{"formula": "hexagonal Co2Ge", "sg": "P63/mmc", "xc": "PET-OMat-S (machine-learned potential)", "volume [Å³/atom]": 11.6}
{"formula": "V8CrMo3", "sg": "C2/m", "xc": "PET-MAD-S 1.6 (machine-learned potential)", "volume [Å³/atom]": 13.9}
{"formula": "Nb5Te4", "sg": "I4/m", "xc": "PET-OMAD-S (machine-learned potential)", "volume [Å³/atom]": 21.4, "expt.": "volume = 21.63 Å³/atom (diffraction)"}
{"formula": "NaSrSb", "sg": "P63/mmc", "case": "-0.5% [1-100] uniaxial strain", "xc": "PET-MAD-S 1.6 (machine-learned potential)", "volume [Å³/atom]": 31.7}
{"formula": "CdPtSi", "sg": "Pnma", "xc": "PBEsol", "volume [Å³/atom]": 16.6}
{"formula": "NbTa3C2", "sg": "C2/m", "case": "-1.5% biaxial strain in the (001) plane", "xc": "MACE-MPA-0 (machine-learned potential)", "volume [Å³/atom]": 13.6}
{"formula": "U3Si2C2", "sg": "I4/mmm", "xc": "MACE-MPA-0 (machine-learned potential)", "volume [Å³/atom]": 16.0}
{"formula": "Y2In4O9", "sg": "Cm", "case": "biaxially strained by +1% in the (001) plane", "xc": "PET-MAD-S 1.6 (machine-learned potential)", "volume [Å³/atom]": 12.9}
{"formula": "Hf8NiPd", "sg": "P4/mmm", "case": "+2% [110] uniaxial strain", "xc": "PBEsol", "volume [Å³/atom]": 19.6}
{"formula": "Pb2CdZnO2S2", "sg": "P3m1", "xc": "r²SCAN+rVV10", "volume [Å³/atom]": 20.2}
{"formula": "ZrMoSi", "sg": "Pnma", "case": "biaxially strained by +1.5% in the (001) plane", "xc": "PET-OMat-S (machine-learned potential)", "volume [Å³/atom]": 17.3}
{"formula": "DyPo", "sg": "R-3m", "xc": "r2SCAN", "volume [Å³/atom]": 34.1, "expt.": "DyPo (Fm-3m): volume = 29.99 Å³/atom (diffraction)"}
{"formula": "C4H7I2NTe2", "sg": "Cc", "case": "+2.4% [001] uniaxial strain", "xc": "PBEsol", "volume [Å³/atom]": 16.8}
{"formula": "In2CuTiS4", "sg": "Amm2", "xc": "r2SCAN", "volume [Å³/atom]": 23.4}
{"formula": "BaYLiS3", "sg": "P21/m", "xc": "HSE06", "volume [Å³/atom]": 24.6}
{"formula": "LiMgBN2", "sg": "I-4m2", "xc": "r²SCAN+rVV10", "volume [Å³/atom]": 12.5}